DFT results

PBE+D3(BJ) predicts that Bi4Se3Te3 in Cm has a calculated band gap of 0.00 eV.
r2SCAN predicts that α-Ti has a volume per atom of 17.3 Å^3/atom. Measurements on it find a volume of 17.64 Å³/atom (diffraction).
PBEsol predicts that chalcopyrite NaPN2 in I-42d (-2.4% biaxial strain in the (001) plane, other dimensions held) has an average nearest-neighbor distance ⟨d_NN⟩ of 1.803 angstrom, a minimum first-shell distance around P of 1.629 angstrom and a maximum distance from P to its first-shell neighbors of 1.629 angstrom.
r2SCAN gives costibite CoSbS in Pmn21 (-3% biaxial strain in the (100) plane) a calculated band gap of 0.15 eV. When CoSbS (Pbca) is measured, the band gap is 0.69 eV (undoped, from high-temperature resistivity, Arrhenius fit of resistivity).
PET-MAD-S 1.6+D3(BJ) (machine-learned potential) gives MgBr2 in R-3m a G_H of 12.65 GPa, a Hill-averaged Young's modulus of 31.40 GPa, a C11 of 64.11 GPa, a C12 of 14.82 GPa, a C13 of 5.65 GPa and a C33 of 24.29 GPa.
PBE gives Al3LuO6 in R-3 a conduction-band effective mass of 0.39 m_e.
WC gives AgY in Pm-3m a density of states N(E) averaged over approximately E_F ± 0.2 eV of 0.633 states/eV per atom, a Fermi-surface average of v_F of 5.597 10⁵ m/s, a G_H of 32.52 GPa, a Hill-averaged Young's modulus of 86.13 GPa, a C11 of 110.9 GPa and a C12 of 67.24 GPa. Experiment gives it a C11 of 102.4 GPa (300 K, experiment quoted from Morris et al. 2004) and a C12 of 54 GPa (300 K, experiment quoted from Morris et al. 2004).
PBE predicts that ZrCu in Cm (+1.5% biaxial strain in the (001) plane) has a density of states N(E) averaged over approximately E_F ± 0.2 eV of 1.043 states/eV per atom, a strain energy E_s of 2.649 meV/atom and a mean in-plane stress σ_∥ (positive = tensile) of 1.867 GPa.